Computed values

At the GGA-PBEsol level, HfMo3N4 (C2/m) (+2.4% uniaxial strain along [100]) shows a calculated bandgap energy of 0.00 eV. At the GGA-PBE level, VGe2Sb (R3m) (remark: doubtful: it includes the strain energy of another functional's geometry) shows an E_f of 0.21 eV/atom. At the GFN1-xTB (tight binding) level, 4H-Ge (P63/mmc) (+1.12% shear strain between [1-100] and [0001]) shows an E(ε) − E(0) of 0.259 meV/atom and a stress in shear of 0.307 GPa. At the GGA-PBE level, AuCrS2 (R-3m) shows a hole effective mass (harmonic mean over directions) of 0.453 mₑ and a highest spin magnetic moment among all atomic sites of 2.752 μ_B. According to PET-OMAD-S (machine-learned potential), In4GaN5 (Imm2) has a lowest q = 0 optical phonon frequency ν_opt (minus sign if imaginary) of 75.10 cm⁻¹. According to PET-OMat-S (machine-learned potential), Fe5Ni (Cmmm) (+0.75% biaxial strain in the (001) plane) has a volume per atom of 11.7 Å³/atom. According to MACE-MPA-0 (machine-learned potential), Al3NPAs (P3m1) (remark: without LO-TO splitting) has a highest optical phonon frequency at Γ of 656 cm⁻¹. According to HSE, LaScY2O6 (R3) has a calculated minimum vertical band gap of 6.049 eV. According to PBE+D3(BJ), MoSnS4 (P-6m2) has a crystal density of 4.883 g/cm³, a ⟨dNN⟩ of 2.500 Å, a unit-cell edge length a of 3.367 Å, a lattice parameter c of 11.88 Å and a mean distance d_avg of the 6 nearest atoms from the Mo site of 2.455 Å. According to PBE0@PBE, Zr2PbSiO8 (I-4m2) (+2.4% uniaxial strain along [001], other dimensions held) has a calculated minimum vertical band gap of 4.452 eV. At the PET-OMat-S (machine-learned potential) level, CrZr4NbN6 (P-3m1) shows an elastic stiffness coefficient c44 of 161.8 GPa, a VRH Poisson's ratio of 0.276, a longitudinal acoustic velocity (polycrystalline average) of 7.537 km/s, a transverse sound velocity vt of the polycrystalline aggregate of 4.195 km/s and a Debye temperature from elastic constants of 619.1 K. At the PET-OMat-S (machine-learned potential) level, YTiFe4 (F-43m) shows a volume per atom of 14.4 Å³/atom. At the MACE-MPA-0 (machine-learned potential) level, AlAg (Pm-3m) shows a volume per atom of 16.9 Å³/atom. In experiments on AlAg (R-3m), the volume is 17.18 Å³/atom (diffraction). At the LDA level, Pt2Fe3 (I4/mmm) shows a total magnetic moment per atom of 1.71 μB per atom. According to PW91, Cr3P (I-42m) has a density of electronic states g(E) within roughly 0.4 eV on either side of the Fermi level of 1.036 states/eV per atom. According to SevenNet-0 (machine-learned potential), Sn2ScNbO6 (P4/mmm) (remark: without LO-TO splitting) has a highest optical phonon frequency at Γ of 709 cm⁻¹. At the HSE06@PBE level, a freestanding sheet of Bi3SbS3Te3 (+1% biaxial strain in its plane) (remark: doubtful) shows an IP of 6.06 eV. According to r²SCAN, zinc-blende SiGe (+1.8% shear strain between [110] and [001]) has a lowest q = 0 optical phonon frequency ν_opt (minus sign if imaginary) of 411.3 cm⁻¹ and a mean clamped-ion dielectric constant of 12.97. At the PET-OMat-S (machine-learned potential) level, Pd2NiSi6 (I4/mmm) shows an elastic stiffness coefficient c11 of 159.6 GPa, an elastic stiffness coefficient c12 of 102.7 GPa, an elastic stiffness coefficient c13 of 120.3 GPa, an elastic stiffness coefficient c33 of 145.7 GPa and an elastic stiffness coefficient c44 of -3.68 GPa. According to GGA-PBEsol, Mn3Pt (P-4m2) (-2.25% biaxial strain in the (001) plane, other dimensions held) has a density of electronic states g(E) within roughly 0.4 eV on either side of the Fermi level of 1.103 states/eV per atom, a highest spin magnetic moment among all atomic sites of 2.268 μ_B and an average of the two in-plane principal stresses (tension taken as positive) of -8.478 GPa. Experimentally, unstrained Mn3Pt (phase not stated) has an ordered moment of 3 μB (for Mn, triangular structure, neutron diffraction). According to GGA-PBE, a freestanding sheet of Nb3WS4Se4 (+3% uniaxial strain in its plane, at right angles to a shortest lattice vector) has a density of electronic states g(E) within roughly 0.2 eV on either side of the Fermi level of 0.618 states/eV per atom. At the GGA-PBE level, ZnCdCu2F8 (Cmme) shows a volume per atom of 12.1 Å³/atom. At the PET-MAD-S 1.6 (machine-learned potential) level, BaNiSnTe4 (I-4) (-0.75% biaxial strain in the (001) plane) shows a volume per atom of 31.2 Å³/atom. At the GGA-PBEsol level, Mg2CdZn2Te5 (Imm2) shows a bulk modulus K of 42 GPa. According to PBE+D3, AlBNAs (P-6m2) has a volume per atom of 15.8 Å³/atom. According to GGA-PBE, Hf3ZrO8 (P-4m2) has a volume per atom of 11.4 Å³/atom. According to PBE+D3(BJ), Pt2S2SeTe (Cm) has a calculated bandgap energy of 0.00 eV. According to GGA-PBEsol, SnGe3 (P-3m1) (+1.6% biaxial strain in the (0001) plane, other dimensions held) has a ⟨dNN⟩ of 2.519 Å, a minimum first-shell distance around Ge of 2.472 Å and a largest Ge–ligand distance in the first coordination shell of 2.619 Å. According to GGA-PBEsol, CsTlTiF6 (P3m1) (-3% uniaxial strain along [11-20], other dimensions held) (remark: doubtful) has a me* of 6.82 mₑ. According to GGA-PBEsol, HfTiO4 (C2/m) (remark: doubtful) has a hole effective mass (harmonic mean over directions) of 2.528 mₑ. At the r²SCAN level, ZrTiN2Cl2 (Pmm2) (remark: doubtful) shows a me* of 0.55 mₑ. At the GGA-PBEsol level, Fe2Pt3Mn3 (P4mm) (remark: doubtful) shows a crystal density of 14.21 g/cm³, a ⟨dNN⟩ of 2.531 Å, a unit-cell edge length a of 3.692 Å, a lattice parameter c of 7.385 Å and a mean distance d_avg of the 12 nearest atoms from the Mn site of 2.560 Å.